First-principles data

FeMn [No. 51]; DFT (LDA) (remark: doubtful); DOS near E<sub>F</sub> (about ±0.2 eV) 1.188 states/eV per atom; mean carrier speed at the Fermi energy 3.096 10⁵ m/s
PtAg<sub>3</sub> [No. 194], started as Cmcm; SOGGA; lowest ω<sub>opt</sub>(Γ) (< 0 if imaginary) -39.57 cm^-1
HfZr<sub>2</sub>Ru<sub>4</sub>Ge<sub>2</sub>Si<sub>2</sub> [No. 71]; PET-OMAD-S (machine-learned potential); average volume per atom 15.7 Å3/atom
Cd<sub>5</sub>Hg<sub>2</sub>Se<sub>7</sub> [No. 160]; DFT-r2SCAN; average volume per atom 29.1 Å3/atom
Mn<sub>2</sub>AlB<sub>2</sub> MAB phase [No. 65], +2.4% biaxial strain in the (100) plane; optPBE-vdW; DOS near E<sub>F</sub> (about ±0.2 eV) 0.516 states/eV per atom; spin polarisation in the vicinity of the Fermi level 52.28 %; highest spin moment of any atom 0.491 μB; E(ε) − E(0) 11.02 meV atom⁻¹; mean in-plane stress (negative in compression) 7.643 GPa [measured: unstrained Mn2AlB2 (Cmmm): ordered moment 0.71 μB (for Mn, 1.6 K, neutron powder diffraction)]
Sn2TiSe3Te3 [Cm]; rev-vdW-DF2; DOS near E<sub>F</sub> (about ±0.2 eV) 0.355 states/eV per atom
CuLi<sub>2</sub>InF<sub>6</sub> [No. 146]; DFT-HSE06; average volume per atom 11.6 Å3/atom
Mn5In [Cmmm], +1% uniaxial strain along [010]; DFT-PBEsol; DOS near E<sub>F</sub> (about ±0.2 eV) 0.987 states/eV per atom; spin polarisation in the vicinity of the Fermi level 2.07 %; highest spin moment of any atom 3.108 μB; E(ε) − E(0) 0.466 meV atom⁻¹; stress along the uniaxial loading direction (positive for tension) 1.336 GPa